DFT results

optB88-vdW run on HfGe2 (Cmcm, no. 63) (remark: doubtful: it includes the strain energy of another functional's geometry) finished: ΔEf = -0.4 eV atom⁻¹
MACE-MPA-0 (machine-learned potential) run on Mo4PtNi (P2/m, no. 10) finished: ΔEf = 0.0 eV atom⁻¹
r2SCAN+D3(BJ) run on AgH4WNTe4 (I-4, no. 82) finished: ΔEf = -0.1 eV atom⁻¹
PBEsol run on In3PSb2 (Cm, no. 8) finished: ΔEf = 0.0 eV atom⁻¹
TPSS run on Mg2PtAl (P6_3/mmc, no. 194) finished: ΔEf = -0.6 eV atom⁻¹
LDA run on Mg5Sc3 (Cmmm) (remark: doubtful: it includes the strain energy of another functional's geometry) finished: ΔEf = 0.0 eV atom⁻¹
r2SCAN+D3(BJ) run on C10H8ClN3 (P-1, no. 2) finished: ΔEf = -0.1 eV atom⁻¹
PET-OMat-S (machine-learned potential) run on NiPd3InBi (P3m1, no. 156) finished: ΔEf = -0.2 eV atom⁻¹
WC run on Rb2TiWN4 (I-4, no. 82) finished: ΔEf = -1.1 eV atom⁻¹
HSE06 run on Cu3Te6BrCl2 (P1, no. 1) finished: ΔEf = -0.2 eV atom⁻¹
r2SCAN run on GdPd2P2 (I4/mmm, no. 139) (remark: doubtful: it includes the strain energy of another functional's geometry) finished: ΔEf = -1.0 eV atom⁻¹
PBEsol run on FeAs3O7 (C222_1, no. 20) (remark: not the ground state) finished: ΔEf = -1.0 eV atom⁻¹
r2SCAN run on Au3Cu (P2_1/m, no. 11) finished: ΔEf = 0.0 eV atom⁻¹; vs experimental value: Au3Cu (phase not stated): formation enthalpy = -16.1 kJ/mol (298 K)
WC run on Cu2Ge2PBi3 (C2, no. 5) (remark: doubtful: it includes the strain energy of another functional's geometry) finished: ΔEf = 0.3 eV atom⁻¹
WC run on B4N2PAs (Cm, no. 8) (remark: doubtful: it includes the strain energy of another functional's geometry) finished: ΔEf = -0.2 eV atom⁻¹
r2SCAN run on TiPt2Si6 (P-3m1) finished: ΔEf = -0.4 eV atom⁻¹
rev-vdW-DF2 run on CuCd2Sn3O6 (P4mm) finished: ΔEf = -1.0 eV atom⁻¹
PET-OMat-S (machine-learned potential) run on RuTa3 (P2_1/m, no. 11) finished: ΔEf = -0.2 eV atom⁻¹
RPA@r2SCAN run on AuZn2Ge (P4/mmm, no. 123) finished: ΔEf = 0.1 eV atom⁻¹
TM run on SiO2 (C2/m) (remark: doubtful: it includes the strain energy of another functional's geometry) finished: ΔEf = -2.8 eV atom⁻¹; vs experimental value: SiO2 (phase not stated): formation enthalpy = -910.9 kJ/mol, or -3.147 eV/atom (298.15 K, solid)
PBEsol+D3(BJ) run on Ag2SiSe3 (Cc) (remark: doubtful: it includes the strain energy of another functional's geometry) finished: ΔEf = -0.1 eV atom⁻¹
MS-B86bl run on Ir2Si (P-62m, no. 189) finished: ΔEf = -0.3 eV atom⁻¹
PBEsol run on Sc4ZrAg5 (P4/mmm, no. 123) finished: ΔEf = -0.2 eV atom⁻¹
revTPSS run on Hf2Zn3Al3 (Pmmm) (remark: doubtful: it includes the strain energy of another functional's geometry) finished: ΔEf = -0.4 eV atom⁻¹; vs experimental value: Hf2Zn3Al3 (alloy, Pm-3m): formation enthalpy = -360.8 kJ/mol, or -0.4674 eV/atom (300 K, direct drop calorimetry)